- Ce7Ni3 in P63mc: revPBE spin magnetic moment of Ce 0.29 μB
- Na2Ta4O11 in R-3c: r2SCAN+D3 unit-cell parameter a 6.194 Å, c-axis length 36.585 Å; vs experiment: a = 6.209, c = 36.619 Å (natrotantite)
- rocksalt CdO: DFT (PBEsol) theoretical electronic band gap 0.00 eV; vs experiment: optical gap = 2.3 eV (direct)
- Cs2CdSn3Se8 in P212121: r2SCAN meta-GGA unit-cell parameter a 8.061 Å, unit-cell edge length b 13.146 Å, c-axis length 18.751 Å; vs experiment: a = 7.934, b = 12.734, c = 18.539 Å (293 K, diffraction, on the paper's own axes)